Benchmark for C6H9Cl3O3 (P21)

Volume: calculated: r²SCAN+rVV10 11.43 Å³/atom | measured: 11.90 Å³/atom (123 K, diffraction)